Calculated properties

Compound, Space group, Case, observed, Theory, Remark, Result
Pt3TeS4Se, R3, -, -, SOGGA, doubtful: it includes the strain energy of another functional's geometry, E_form -0.4 eV atom⁻¹
C3Si5, "R3m, rhombohedral", -, -, HSE, -, "near-Fermi-level density of states (DOS, window half-width ≈ 0.2 eV) 0.129 states/eV per atom"
Lu2Si2O7, C2/m, -, "optical gap 7.15 eV (10 K, exciton peak in synchrotron VUV luminescence excitation)", HISS, -, calculated band gap 7.5 eV
InLaSi2, "P-3m1, trigonal", ε_biax = -4.5% in the (11-20) plane, -, r²SCAN, -, calculated band gap 0.0 eV
Hf2CGe, "R3m, rhombohedral", -, -, vdW-DF3-opt1, -, volume 16 Å3/atom
chalcopyrite BeCN2, "I-42d, tetragonal", -, -, LDA, -, calculated smallest valence-to-conduction band gap at the same k-point 3.753 eV
MgIn2ZnF6, Fm-3m, -, -, GGA-PBEsol, -, E_form -2.4 eV atom⁻¹
wurtzite ZnO, -, +0.5% [1-100] uniaxial strain, unstrained ZnO (P63mc): band gap 3.2 eV (bulk), GGA-PBEsol, -, calculated smallest valence-to-conduction band gap at the same k-point 0.697 eV
AlAgTa, "I4mm, tetragonal", -, -, GGA-PBEsol, -, ρ(300 K) 29 micro-ohm cm
MgCdAl4O8, F-43m, -, -, GGA-PBEsol, -, volume 10 Å3/atom
B1 InN, -, -, InN (P63mc): band gap 0.7 eV (photoluminescence), HSE, doubtful, calculated band gap 1.1 eV
Ti3TaGe2, P-3m1, -, -, HSE, without LO-TO splitting, highest-frequency Γ mode without LO–TO splitting 316 cm-1
Ga2InSc3N6, "Pmmm, orthorhombic", at the lattice parameters of Sc3InAl2N6, -, HSE, -, mean nearest-neighbor separation 2.155 Å; average distance from the Ga site to its 6 nearest neighbors 2.161 Å
ordered Si0.5Sn0.375Ge0.125, "P1, triclinic", -, -, r²SCAN, -, highest zone-center phonon frequency of the computed cell 476.7 cm-1; mixing energy relative to SiGe and SiSn in the C2/c structure 15.41 meV/atom
MgAl, P4/mmm, -, -, GGA-PBEsol, -, lowest ω_opt(Γ) (< 0 if imaginary) 204.1 cm-1
V2WZr, "Fm-3m, cubic", -, -, HSE, -, "near-Fermi-level density of states (DOS, window half-width ≈ 0.2 eV) 1.282 states/eV per atom; average vF 4.408 10⁵ m/s"
BiAuOSe, "Cmme, orthorhombic", at the lattice parameters of AuBiOS, -, MACE-MPA-0 (machine-learned potential), without LO-TO splitting, highest-frequency Γ mode without LO–TO splitting 410 cm-1
Tl3TeBr, "C2/m, monoclinic", -, -, r2SCAN+rVV10, -, average distance from the Br site to its 5 nearest neighbors 3.352 Å
Zn3PbTe4, "R3m, rhombohedral", at the lattice parameters of HgZn3Te4, -, MACE-MPA-0+D3(BJ) (machine-learned potential), without LO-TO splitting, highest-frequency Γ mode without LO–TO splitting 203 cm-1
AuCo4Lu, "F-43m, cubic", -, -, r²SCAN, doubtful, "near-Fermi-level density of states (DOS, window half-width ≈ 0.2 eV) 0.934 states/eV per atom"
GaAlIn2Se6, "P1, triclinic", external pressure of 4 GPa, -, GGA-PBEsol, doubtful, static relative permittivity 13
Zn6MgTe7, "R3m, rhombohedral", -, -, GGA-PBEsol, -, volume 29 Å3/atom
B2NP, "Pmc2_1, orthorhombic", ε_biax = +3.6% in the (001) plane, -, HSE, -, calculated smallest valence-to-conduction band gap at the same k-point 1.819 eV
AlBN2, P3m1, +1% biaxial strain in the (0001) plane, -, GGA-PBEsol, -, lowest ω_opt(Γ) (< 0 if imaginary) 301.7 cm-1; mean κ_lat (T = 300 K) 18.89 W m⁻¹ K⁻¹; phonon thermal conductivity κph in the plane normal to c at room temperature 13.87 W m⁻¹ K⁻¹; c-axis κ_lat at room temperature 28.94 W m⁻¹ K⁻¹; mean κ_lat of the monoisotopic crystal at room temperature 19.01 W m⁻¹ K⁻¹
Zn4Ca3BaGe4, "C2/m, monoclinic", -, -, r²SCAN, -, lowest ω_opt(Γ) (< 0 if imaginary) 62.85 cm-1
ordered Ga2Te1.5Se1.5, "P1, triclinic", external pressure of 6 GPa, -, HSE, -, calculated smallest valence-to-conduction band gap at the same k-point 1.775 eV
Al2Te2ClI, "P1, triclinic", -, -, GW (G₀W₀@PBEsol), -, calculated band gap 3.1 eV
Sn3WHf2, "R-3m, rhombohedral", -, -, LDA, -, volume 20 Å3/atom
Cd2Ge2AsP3, "C2, monoclinic", -, -, r²SCAN, -, calculated smallest valence-to-conduction band gap at the same k-point 0.947 eV
CdZn2Te3, Cc, -, -, HSE, -, calculated band gap 2.0 eV
β-ZrBaP2O8, -, -, -, GGA-PBEsol, -, GH 40.85 GPa; Hill Young's modulus EH 102.7 GPa; second-order elastic constant C11 161.8 GPa; second-order elastic constant C12 76.38 GPa; second-order elastic constant C13 31.60 GPa; second-order elastic constant C33 83.82 GPa
Ir2MoTi3, "Cmmm, orthorhombic", "+1% (001) biaxial strain, out-of-plane dimension fixed", -, r²SCAN, -, mean nearest-neighbor separation 2.688 Å; minimum first-shell coordination distance d_min of Ti 2.665 Å; longest Ti–X distance (X = first-shell neighbor) 2.725 Å